Calculated properties

When rock-salt TiN [Fm-3m] (at 4.5 GPa) is calculated with MEAM (force field), the volume is 9.4 Å³ per atom. In experiments on TiN (Fm-3m) at ambient pressure, the volume is 9.51 Å³/atom (diffraction).